We ran r²SCAN on NiWO4 (No. 13) (uniaxial strain ε = +4.5% along [010]) and found that its largest single-site spin moment (m_max) is 1.674 μ_B, its strain energy per atom is 11.56 meV per atom and its uniaxial stress (tension positive) is 7.896 GPa. In experiments on unstrained NiWO4 (P2/c), the ordered moment is 2.25 μB (single crystal, for Ni, single-crystal neutron diffraction).
We ran r²SCAN on Fr5BrClI3 (No. 1) (Cm ordering, 42% unlike pairs) and found that its ΔE relative to the Cm ordered structure (37% unlike pairs) is -0.372 meV per atom.
When Mo2NbSe2Te4 (No. 156) is calculated with DFT-LDA (remark: doubtful: it includes the strain energy of another functional's geometry), the ΔE_f is -0.5 eV/atom.
We ran HSE on HgCd3Se3Te (No. 156) (lattice parameters set to HgZn3Se3Te values) and found that its computed band-gap energy is 0.7 eV.
We ran HSE on Pb2HgSTe2 (No. 139) and found that its computed direct gap E_g,dir is 1.367 eV.
When Al3In3Sb4As2 (No. 156) is calculated with PET-OMat-S (machine-learned potential), the elastic modulus C44 is 21.30 GPa, the ν_VRH is 0.279, the estimated Vickers hardness (empirical correlation) is 3.537 GPa, the longitudinal wave speed c_L in a polycrystal is 4.011 km s⁻¹, the polycrystalline shear wave velocity is 2.221 km s⁻¹ and the elastic Debye temperature θ_D is 234.6 K.
We ran TASK on hexagonal Gd2O3 (No. 164) (biaxial ε_∥ = +1.6%, (11-20) plane) and found that its magnetic moment is 2.8 μ_B/atom.
When Pb4GeSe3Te2 (No. 166) is calculated with r²SCAN, the cell volume per atom is 30 Å3/atom.
When TaHf2Cr4Mo (No. 47) is calculated with N12, the ΔE_f is 0.3 eV/atom.
When MgTe (No. 136) (uniaxial strain ε = -1% along [100]) is calculated with TASK, the energy at which optical absorption first reaches 10 per micrometre is 5.331 eV, the reflectivity at 589 nm is 11.43 %, the 589 nm refractive index is 2.021, the optical extinction coefficient at a wavelength of 589 nm is 0.000, the 193 nm refractive index is 2.872 and the optical extinction coefficient at a wavelength of 193 nm is 1.862.
We ran optB86b-vdW+SOC on CoTiCl6 (R-3) and found that its magnetic moment is 0.4 μ_B/atom.
When RaCrSeO6 (No. 149) (P = 6 GPa) is calculated with MS0, the magnetic moment is 0.2 μ_B/atom.
When ZrTe (Fm-3m) is calculated with SCAN, the ΔE_f is -0.5 eV/atom.
We ran GGA-PBEsol on YCuGeS3 (No. 11) and found that its incompressibility is 47 GPa.
When InGa3Al4N2As6 (No. 8) is calculated with SevenNet-0 (machine-learned potential), the ΔE_f is -0.2 eV/atom.
We ran GGA-PBEsol on Y4HfZr3O14 (No. 166) (lattice parameters set to Y4HfTi3O14 values) and found that its computed band-gap energy is 2.6 eV.
We ran GGA-PBEsol on K3VTe4 (No. 217) and found that its ΔE_f is -0.7 eV/atom.
We ran WC on CaZnPH (No. 186) and found that its CBM effective mass is 0.38 mₑ.
We ran MGGAC on Cd6TiO8 (No. 225) and found that its CBM effective mass is 0.24 mₑ.
We ran HSE on Bi-IV (uniaxial strain ε = +4.5% along [001]) and found that its computed band-gap energy is 0.0 eV. Experimentally, Bi (phase not stated) has a band gap of 0.8 eV (monolayer, planar honeycomb bonded to SiC(0001), topologically nontrivial gap).
When Cs2InBiI6 (No. 225) is calculated with r²SCAN, the computed direct gap E_g,dir is 0.534 eV.
We ran r2SCAN+D4 on Fr2AsOF5 (No. 107) (uniaxial strain ε = -2.4% along [110]) (remark: doubtful) and found that its harmonic mean of the directional hole effective masses is 2.571 mₑ.
We ran GGA-PBEsol on MgNdNi2P2 (P-3m1) and found that its DOS within ~0.2 eV of E_F is 1.003 states/eV per atom, its spin polarization near E_F is 48.35 % and its largest single-site spin moment (m_max) is 3.077 μ_B.
When LuTaN2O (P21/c) (on the lattice of LaTaN2O) is calculated with GGA-PBEsol, the average nearest-neighbor distance is 2.096 Å and the mean bond length between the Lu site and its 7 nearest neighbours is 2.517 Å.